Computed values

We ran HSE06 on Na (Im-3m) and found that its bulk elastic modulus is 8 GPa. As measured, it has a bulk modulus of 6.8 GPa (experimental value quoted from Kittel's table).

We ran PBEsol on rock salt gadolinium nitride and found that its volume per atom is 14.9 A^3/atom. In the lab, GdN (Fm-3m) shows a volume of 15.62 Å³/atom (diffraction).